Computed values

## Ba₂InO₃Br [P6₃/mmc]
r²SCAN results
net moment: 0.00 μB per atom

## TlNbO₃ [R3̄]
GGA-PBEsol results
net moment: 0.00 μB per atom

## YMn₆Ga₂Al₄ [Amm2]
r²SCAN results
net moment: 0.00 μB per atom

## NdMn6Sn6 [Immm]
r²SCAN results
remark: 4f moments left out
net moment: 1.65 μB per atom
experiment: saturation moment per atom 1.154 μB (2 K, magnetization isotherms)

## LiGd₂Al [Fm3̄m]
r²SCAN results
net moment: 0.00 μB per atom

## Ac₂Te₂Se [R3̄m]
r²SCAN+rVV10 results
net moment: 0.00 μB per atom

## PbCdF6 [R-3]
r²SCAN results
net moment: 0.00 μB per atom

## Ra₂BN₂H [Cmcm]
r²SCANh results
net moment: 0.00 μB per atom

## NaLi3Cl4 [Cmmm]
HSEsol results
net moment: 0.00 μB per atom

## Rb3CuZrS4 [P21]
r²SCAN results
net moment: 0.00 μB per atom

## KNaS [P4̄3m]
r²SCAN+rVV10 results
net moment: 0.00 μB per atom

## tetragonal GdO(OH)
r²SCAN results
net moment: 0.00 μB per atom